First-principles data

| Compound | Symmetry | Functional | Remark | net spin moment [μB per atom] | experimental value |
|---|---|---|---|---|---|
| Ca2ZnWO6 | R3 | HSE06 | - | 0.00 | - |
| Pd3Pb2S2 | C2/c | r2SCAN | - | 0.00 | - |
| monoclinic NiTeO₄ | No. 14 | r2SCAN | - | 0.00 | - |
| rhombohedral La2NiMnO6 | R-3 | r2SCAN | - | 0.50 | La2NiMnO6 (cation-ordered double perovskite, P21/c): saturation moment per atom = 0.45 μB (powder, 5 K, magnetometry) |
| tetragonal GaIn₅Mg₂ | No. 123 | PBE | - | 0.00 | - |
| tetragonal MnRb₂CsO₄ | No. 121 | r2SCAN+U | - | 0.00 | - |
| orthorhombic Au₄Sr₅Ba₈Si₂ | No. 71 | PBE | - | 0.00 | - |
| CaNiGe | P4/nmm | r2SCAN | - | 0.00 | - |
| orthorhombic WOSCl₂ | No. 44 | vdW-DF3-opt2 | - | 0.00 | - |
| rhombohedral Sc₂Co₂Ba₄O₁₁ | No. 166 | r2SCAN+U | - | 0.00 | - |
| triclinic Mn₇K₆Sb₃O₁₈ | No. 1 | r2SCAN+U | - | 0.12 | - |
| cubic ZnGd₂S₄ | No. 227 | PBE | - | 0.00 | - |
| CaCu2Ga | R-3m | r2SCAN | - | 0.00 | - |
| tetragonal Co₄TaTiGe₂ | No. 123 | r2SCAN | - | 0.62 | - |
| Rb2SrTa2O7 | I4/mmm | PBE0 | - | 0.00 | - |
| monoclinic C₄H₈S₂Br₂ | No. 5 | r2SCAN+D4 | - | 0.00 | - |
| ScNiC2 | Amm2 | r2SCAN | - | 0.00 | - |
| Ce4BiO4Cl | Cmmm | r2SCAN+rVV10 | - | 0.40 | - |
| Fe3CrO6 | R3 | r2SCAN+U | - | 0.20 | - |
| Ir2Zn2In | P-3m1 | r2SCAN | - | 0.00 | - |
| trigonal Bi₅MgDy₄ | No. 164 | r2SCAN | 4f moments left out | 0.00 | - |
| rhombohedral Ca₂AsBr | No. 166 | r2SCAN+rVV10 | - | 0.00 | - |
| tetragonal LiNaCl₂ | No. 118 | r2SCAN+rVV10 | - | 0.00 | - |
| tetragonal AlCsSi | No. 129 | r2SCAN | - | 0.00 | - |
| cubic Tl₂LaBa | No. 225 | r2SCAN+rVV10 | - | 0.00 | - |
| elpasolite AlKRb₂F₆ | - | PBE | - | 0.00 | - |
| monoclinic Cs₃Fe₃O₁₀Se₂ | No. 5 | PBE | - | 0.00 | - |
| LiHgVO4 | Cmcm | r2SCAN | - | 0.00 | - |
| trigonal CdAgLaCl₆ | No. 147 | r2SCAN+rVV10 | - | 0.00 | - |
| triclinic MoCuO₄ | No. 2 | r2SCAN | - | 0.17 | - |
| Ruddlesden-Popper HfSr₂O₄ | - | r2SCAN+rVV10 | - | 0.00 | - |
| orthorhombic PbHgCs₂ | No. 63 | r2SCAN+rVV10 | - | 0.00 | - |